{"compound": "GeSb₂SeTe₃", "system": "nanosheet, ε_biax = +1% in plane", "method": "HSE06@PBE", "calculated min. direct gap [eV]": 0.736}
{"compound": "CaHgCl4", "system": "sheet", "method": "HSE06@PBE", "calculated min. direct gap [eV]": 3.921}
{"compound": "tetragonal ScGaAl₂N₄", "space_group": "P4mm, tetragonal", "system": "uniaxial [100] strain of -2%", "method": "HSE06 hybrid DFT", "calculated min. direct gap [eV]": 1.815}
{"compound": "HfZrS4", "space_group": "P2/m", "system": "+2.25% shear strain between [010] and [100]", "method": "HSE06@PBE", "calculated min. direct gap [eV]": 1.820}
{"compound": "monoclinic SnSi₅Ge₆", "space_group": "Cm, monoclinic", "system": "uniaxial [100] strain of +2.4%, laterally clamped", "method": "HSE06@PBE", "calculated min. direct gap [eV]": 0.832}
{"compound": "orthorhombic TiO₂", "space_group": "C222₁, orthorhombic", "experiment": "TiO2 (anatase, I41/amd): smallest direct gap = 3.98 eV (experiment quoted from earlier work)", "method": "HSEsol", "calculated min. direct gap [eV]": 4.805}
{"compound": "rhombohedral InAlS₃", "space_group": "R3c, rhombohedral", "system": "shear strain of +1.5% between the [112̄0] and [0001] directions", "method": "HSE06@PBE", "calculated min. direct gap [eV]": 2.433}
{"compound": "Ba2CdB6O12", "space_group": "R-3", "system": "+4.5% shear strain between [1-100] and [0001]", "method": "HSE06@PBE", "calculated min. direct gap [eV]": 6.373}
{"compound": "monoclinic Ge₃SiO₈", "space_group": "C2/m, monoclinic", "system": "shear strain of +2.25% between the [100] and [010] directions", "method": "PBE+D3", "calculated min. direct gap [eV]": 2.135}
{"compound": "willemite-II Si₃N₄", "system": "under biaxial strain of -1.5% in the (111) plane", "experiment": "unstrained Si3N4 (cubic spinel, Fd-3m): band gap = 4.8 eV (powder, soft X-ray absorption and emission spectroscopy)", "method": "GFN1-xTB (tight binding)", "calculated min. direct gap [eV]": 4.893}
{"compound": "monoclinic BaBiO3", "space_group": "C2/m", "method": "PBE+D3(BJ)", "remark": "doubtful: the gap is so narrow that the bands may be crossed or inverted", "calculated min. direct gap [eV]": 1.080}
{"compound": "monoclinic GeSi₂O₆", "space_group": "C2, monoclinic", "system": "uniaxial [001] strain of -0.8%", "method": "DFT-LDA", "calculated min. direct gap [eV]": 5.355}
{"compound": "BiAsSeTe₂", "system": "nanosheet, in the BiSbSeTe₂ lattice", "method": "HSE06 hybrid DFT", "calculated min. direct gap [eV]": 1.317}
{"compound": "trigonal LaY₂ScO₆", "space_group": "P3m1, trigonal", "method": "DFT (PBE)", "calculated min. direct gap [eV]": 3.694}
{"compound": "rhombohedral LaBiAl₂O₆", "space_group": "R32, rhombohedral", "system": "under biaxial strain of +2% in the (0001) plane", "method": "r²SCAN+D3(BJ)-ATM", "calculated min. direct gap [eV]": 3.149}
{"compound": "ZrTiS4", "space_group": "P-4m2", "method": "HSE06 hybrid DFT", "calculated min. direct gap [eV]": 1.110}
{"compound": "MgTaNbO6", "space_group": "P-421m", "system": "-2.4% uniaxial strain along [001], other dimensions held", "method": "LAK", "calculated min. direct gap [eV]": 3.060}
{"compound": "orthorhombic GeSiO₄", "space_group": "Cmmm, orthorhombic", "system": "uniaxial [100] strain of +1.5%, laterally clamped", "method": "GW (G0W0@PBE)", "calculated min. direct gap [eV]": 5.339}
{"compound": "orthorhombic Nb₂O₅", "space_group": "Pmmn, orthorhombic", "system": "under biaxial strain of -3% in the (010) plane", "experiment": "unstrained Nb2O5 (orthorhombic, Pbam): band gap = 3.5 eV", "method": "HSE06@PBE", "calculated min. direct gap [eV]": 4.473}
{"compound": "trigonal Cd₅MgS₂Se₄", "space_group": "P3m1, trigonal", "method": "PBE0@PBE", "calculated min. direct gap [eV]": 2.412}
{"compound": "trigonal Cu₂InAlO₄", "space_group": "P3̄m1, trigonal", "system": "uniaxial [11̄00] strain of +3.6%, laterally clamped", "method": "DFT (PBE)", "calculated min. direct gap [eV]": 1.118}
{"compound": "tetragonal LaNbO₄", "space_group": "P4̄m2, tetragonal", "experiment": "LaNbO4 (C2/c): optical gap = 4.35 eV (from a fit that allows for excitons, at an unstated temperature, by diffuse reflectance, on a powder)", "method": "HSE06@PBE", "calculated min. direct gap [eV]": 3.933}
{"compound": "rhombohedral B₆N₅Sb", "space_group": "R32, rhombohedral", "method": "HSE06@PBE", "calculated min. direct gap [eV]": 1.654}
{"compound": "rhombohedral Bi₃SbTe₆", "space_group": "R3m, rhombohedral", "system": "under biaxial strain of -1.5% in the (0001) plane", "method": "HSE03", "calculated min. direct gap [eV]": 0.668}